Q: What does PBE0@PBE give for a 2D form of SnCdS₂ (R3m) (1 ML)?
A: The calculated Eg is 2.4 eV.

Q: What does LDA give for a Cd-on-Al substitution (CdAl) (site 1 of 2) in ordered Sc₀.₅Al₀.₅N (P-3m1) (1 of 12 replaced) (remark: doubtful: it includes the strain energy of another functional's geometry)?
A: The ΔE_sub is 6.1 eV.

Task: estimate the rSCAN result for Al8AsP3Sb4 (R3m).
Answer: conduction-band effective mass 0.27 m_0

Q: What does WC give for a (11-20)-oriented film of AlScY₂O₆ (roughly 8 angstroms thick)?
A: The CBM depth below vacuum is 2.3 eV.

Q: What does PBE give for CeBaO₂F₂ (R3m) (remark: without LO-TO splitting)?
A: The highest Γ-point phonon frequency is 563 cm^-1.

Q: What does r2SCAN give for ordered InP₀.₆Sb₀.₄ (I-4m2) (remark: doubtful: the gap is so narrow that the bands may be inverted)?
A: The conduction-band effective mass is 0.03 m_0.

Q: What does PBE give for a neutral Hf monovacancy (VHf) (8-fold site) in ordered Hf₀.₇₅Ti₀.₂₅O₂ (I-42m) (calculated in a cell of 24 atoms)?
A: The average outward movement of the atoms coordinating the defect site is 0.257 Å and the maximum atomic displacement in the host lattice is 0.528 Å.

Task: estimate the r2SCAN result for a Ge-on-Ga substitution (GeGa) in GaIn₃Br₃ (Pm-3m) (1 of 4 replaced).
Answer: cell parameter a 5.908 Å, average distance from the impurity site to the 6 nearest atoms 2.952 Å and volumetric strain based on volume per atom -0.762 %

Q: What does rev-vdW-DF2 give for a neutral W monovacancy (VW) (site 3 of 3) in MoW₃SSe₇ (P3m1) (calculated in a cell of 36 atoms)?
A: The calculated HOMO-LUMO energy gap ΔEHL is 0.000 eV.

Task: estimate the HSE06@PBE result for the (010) surface plane of SrSO₃ (P2₁/m) (7.9 Å thin film).
Answer: ionisation energy 6.7 eV

Q: What does PBE give for a neutral B vacancy in AlB2-type TaB2 (P6/mmm) (24-atom cell)?
A: The density of states within about 0.4 eV of the Fermi energy is 0.265 states/eV per atom.

In experiments on the (110) surface of TiO2 (P42/mnm), the ionisation energy is 7.67 eV (single crystal, (110) face, UPS work function plus XPS valence-band edge).
Q: What does LDA give for the (110) surface of rutile TiO2 (P42/mnm) (16.1 Å film)?
A: The ionisation energy is 7.6 eV.

Q: What does SevenNet-0 (machine-learned potential) give for a Mn-on-Mo substitution (MnMo) in MoGeSi (I4mm) (1 of 9 replaced)?
A: The ΔE_sub is 1.1 eV.

Q: What does MACE-MPA-0 (machine-learned potential) give for a P-on-O substitution (PO) in Si₂N₂O (Cmc2₁) (1 of 6 replaced)?
A: The ΔE_sub is 6.3 eV.

Q: What does PET-MAD-S 1.6 (machine-learned potential) give for the (11-20) surface plane of BiSb (R3m) (4.5 Å thin film)?
A: The surface energy γ is 0.3 J m⁻².

When bulk RuO2 (P42/mnm) is measured, the band gap is 0 eV (a metal, no gap).
Task: estimate the r2SCAN result for the (100) surface plane of rutile-type RuO₂ (11.2 Å thin film).
Answer: calculated Eg 0.0 eV

Q: What does PBEsol give for a N-on-C substitution (NC) (site 4 of 5) in ordered Sn₀.₂Si₀.₈C (P3m1) (doped with 20% nitrogen)?
A: The calculated widest band gap in the vicinity of the Fermi level is 0.292 eV and the calculated HOMO-LUMO energy gap ΔEHL is 0.000 eV.

Q: What does PET-OMat-S (machine-learned potential) give for Al₂NiCo (P4/mmm)?
A: The formation energy is -0.6 eV per atom.

Task: estimate the PBEsol result for the (111) surface plane of fcc Ag (7.2 Å thin film) (remark: doubtful).
Answer: density of states within about 0.2 eV of the Fermi energy 0.309 states/eV per atom

Q: What does r2SCAN give for SnZr₃Si₄S₂O₁₄ (Pm)?
A: The average distance from Zr to its 7 nearest neighbors is 2.230 Å and the average distance from Sn to its 7 nearest neighbors is 2.244 Å.

Task: estimate the r2SCAN result for Al₄Cu₃LiO₈ (C2).
Answer: calculated widest band gap in the vicinity of the Fermi level 1.548 eV and calculated HOMO-LUMO energy gap ΔEHL 1.548 eV

Q: What does PBE give for Y2Sc5InN8 (Cmmm)?
A: The calculated widest band gap in the vicinity of the Fermi level is 0.471 eV and the calculated HOMO-LUMO energy gap ΔEHL is 0.471 eV.

Q: What does r2SCAN give for CoMnLaGe (R3m) (remark: doubtful: it includes the strain energy of another functional's geometry)?
A: The LaCo₂Ge–LaMn₂Ge mixing energy (R-3m endmembers as reference) is -167.0 meV/atom.

Q: What does rev-vdW-DF2 give for a sheet of BAs (P-6m2) (4 layers) (remark: doubtful)?
A: The ionisation energy is 5.2 eV.